Computed values

Q: What does PBE give for TaNb2P3 (P-6m2)?
A: The DOS within ~0.4 eV of EF is 0.271 states/eV per atom.

Task: estimate the WC result for Au3In2Sb5 (R3m, No. 160) (remark: doubtful: it includes the strain energy of another functional's geometry).
Answer: enthalpy of formation 0.3 eV/atom

Task: estimate the PBEsol result for Y3Si2I (P-3m1, No. 164).
Answer: length of lattice vector a 4.135 Å, lattice parameter c 10.61 Å, ρ_calc 4.755 g cm⁻³, mean nearest-neighbour distance 2.878 Å and shortest interatomic distance d_min 2.772 Å

Task: estimate the rev-vdW-DF2 result for As2SeS2 (Cm, No. 8).
Answer: enthalpy of formation -0.2 eV/atom

Task: estimate the PBE result for a slab cut parallel to the (100) plane of WMg (ca. 12 Å thick, outermost magnesium exchanged for lithium).
Answer: DOS within ~0.2 eV of EF 0.744 states/eV per atom

Task: estimate the PBEsol result for the (100) Pt2GeSi surface (Pmn21, No. 31) (7.3 Å thick).
Answer: work function Φ 4.9 eV

Q: What does PBE give for the (110) TiHfN2 surface (P4/mmm, No. 123) (8.8 Å thick) (remark: doubtful: it includes the strain energy of another functional's geometry)?
A: The surface energy σ is 1.3 J m-2.

Q: What does PBE+D3(BJ) give for S substituting for Se in Cd2SeTe (P3m1) (1 in 9)?
A: The ΔE_sub is -0.2 eV.

Task: estimate the MACE-MPA-0+D3(BJ) (machine-learned potential) result for ScYGeSiO7 (P1, No. 1).
Answer: incompressibility 134 GPa

Task: estimate the PBE+D3(BJ) result for TaSn2S3Se3 (Cm).
Answer: V/N 23 Å³/atom

Q: What does HSE06@PBE give for the (100) PbBr2 surface (P42/mnm, No. 136) (14.1 Å thick) (remark: doubtful: the step to a band edge, which was taken from another method's bands, may not hold here)?
A: The calculated lowest direct bandgap is 3.618 eV.
Measurements on bulk PbBr2 (Pnma) find a band gap of 4.1 eV (8 K, two-photon excitation spectroscopy).

Task: estimate the PBEsol result for neutral antisite Ga on the Al sublattice in AlGa3N4 (P-43m, No. 215) (32 atoms per supercell).
Answer: mean radial shift ⟨Δr⟩ of the defect's first neighbours (negative if inward) 0.048 Å and largest host-atom relaxation distance 0.048 Å